Simulation summary

HfCoCuAl (Pmm2) by HSE12 -> calculated bandgap 0.0 eV
Mg3Hg3S4Se2 (P3m1) by HSE -> calculated bandgap 0.9 eV
Ti3SeS5 (R3) by HSE06+D3(BJ) -> atomic volume 18 A^3/atom
BaCaIr2Ge6 (Amm2) by LDA -> atomic volume 20 A^3/atom
Al3B2P3As2 (R3m), +0.75% biaxial strain parallel to (0001) by GGA-PBEsol (remark: without LO-TO splitting) -> maximum zone-center phonon frequency (no LO-TO splitting) 734 cm⁻¹
Zn5S3Te2 (C2), -1.5% uniaxial strain along [010] by HLE16 -> calculated lowest direct bandgap 2.552 eV
Au3AgZn4 (R-3m), external pressure of 20 GPa by r²SCAN -> softest optical mode frequency at q = 0 (negative if unstable) 63.10 cm⁻¹
Ta2V3Mn (R-3m), on the lattice of Zr2V3Mn by GGA-PBEsol -> D(E) averaged from about 0.2 eV below to about 0.2 eV above EF 0.493 states/eV per atom
SrIr2As2 (I4/mmm) by HISS -> D(E) averaged from about 0.2 eV below to about 0.2 eV above EF 0.328 states/eV per atom
Al4GeO8 (C2/m), -1% axial strain in the [100] direction by r²SCAN -> lattice constant a 11.61 Å, lattice parameter b 2.918 Å, unit-cell parameter c 9.139 Å, D_calc 4.008 g/cm³, mean distance to the closest neighbouring atom 1.793 Å, minimum first-shell coordination distance d_min of Al 1.741 Å [experiment: unstrained Al4GeO8 (phase not stated): density 3.63 g/cm³]
YTl2BiSeS3 (Pm) by SevenNet-0 (machine-learned potential) -> atomic volume 28 A^3/atom
Hg7S3SeTe3 (R3m) by Stillinger-Weber (force field) -> atomic volume 29 A^3/atom
Au3Ag2In (P-6m2) by PET-OMat-S (machine-learned potential) -> E_f 0.0 eV/atom
MgTe (F-43m), -0.8% biaxial strain parallel to (001) by DSH -> calculated lowest direct bandgap 3.741 eV [experiment: unstrained MgTe (F-43m): band gap 3.5 eV (quoted in the Experimental column of Table 1)]
BaSrScSbO6 (F-43m) by r²SCAN (remark: doubtful) -> hole conductivity effective mass (directional harmonic mean) 1.193 m₀
SrZn5 (P6/mmm) by GGA-PBEsol -> D(E) averaged from about 0.4 eV below to about 0.4 eV above EF 0.376 states/eV per atom
CsSnBr3 (R-3c) by TASK -> calculated bandgap 1.6 eV
PdCu2 (C2/m), +1.2% axial strain in the [100] direction by GGA-PBEsol (remark: without LO-TO splitting) -> maximum zone-center phonon frequency (no LO-TO splitting) 248 cm⁻¹
La2AlInO6 (R-3) by r²SCAN -> softest optical mode frequency at q = 0 (negative if unstable) 46.98 cm⁻¹
WV3C4 (Pmm2) by r2SCAN+SOC -> E_f -0.2 eV/atom
Co3CuAl2 (P4mm) by AM05 -> magnetic moment 0.4 μ_B/atom
hexagonal diamond Si (P6_3/mmc), -1% axial strain in the [0001] direction by r²SCAN -> lattice constant a 3.835 Å, unit-cell parameter c 6.272 Å, D_calc 2.335 g/cm³, mean distance to the closest neighbouring atom 2.348 Å, minimum first-shell coordination distance d_min of Si 2.348 Å, maximum first-shell Si–neighbour separation r_max 2.354 Å [experiment: unstrained Si (Fd-3m): density 2.33 g/cm³ (bulk); unstrained Si (δ-Si, α-La type, P63/mmc): a = 3.8, c = 6.28 Å (decompressed from β-Si)]
alpha-PbF2 (Pnma) by GGA-PBEsol -> polycrystalline shear wave velocity 1.345 km s⁻¹, θD^el 180.0 K [experiment: PbF2 (cubic, Fm-3m): Debye temperature 225 K (single crystal); PbF2 (fluorite, Fm-3m): transverse speed of sound 1.717 km/s (300 K, Hill average of single-crystal elastic constants, ultrasonic pulse)]
Sc3GaAlN5 (R3m) by HSE -> E_f -1.4 eV/atom
Ir2CuAl (Fm-3m) by GGA-PBEsol -> D(E) averaged from about 0.2 eV below to about 0.2 eV above EF 0.954 states/eV per atom, mean Fermi speed 3.819 10⁵ m/s, GH 109.5 GPa, VRH Young's modulus 287.2 GPa, Voigt-Reuss-Hill Poisson ratio ν_VRH 0.312, polycrystalline longitudinal sound velocity 5.153 km s⁻¹
RbKO2 (C2/c), +2.25% strain along [001], no Poisson relaxation by GGA-PBEsol -> softest optical mode frequency at q = 0 (negative if unstable) 63.21 cm⁻¹
In2Al2NSb3 (P3m1) by LAK -> D(E) averaged from about 0.2 eV below to about 0.2 eV above EF 0.130 states/eV per atom
Sr2GaNbO6 (I4/m) by PET-OMAD-S (machine-learned potential) (remark: doubtful: the cell is unstable against strain in DFT) -> elastic stiffness c44 47.08 GPa, Voigt-Reuss-Hill Poisson ratio ν_VRH 0.323, polycrystalline longitudinal sound velocity 6.521 km s⁻¹, polycrystalline shear wave velocity 3.336 km s⁻¹, θD^el 483.7 K
Cd2MnI6 (P-31m), constrained to the Ca2MnI6 lattice by rVV10 -> magnetic moment 0.6 μ_B/atom
PdAl2 (Fm-3m), +3.6% biaxial strain parallel to (001) by LAK -> D(E) averaged from about 0.2 eV below to about 0.2 eV above EF 0.379 states/eV per atom, mean Fermi speed 10.66 10⁵ m/s, energy difference ΔE with respect to the unstrained lattice 17.21 meV atom⁻¹, average in-plane normal stress (+ tensile, − compressive) 4.126 GPa
Cu2SbTe (Amm2) by MACE-MPA-0 (machine-learned potential) -> softest optical mode frequency at q = 0 (negative if unstable) 63.40 cm⁻¹
K2Li2SnSe4 (C2/m) by HSE (remark: without LO-TO splitting) -> maximum zone-center phonon frequency (no LO-TO splitting) 427 cm⁻¹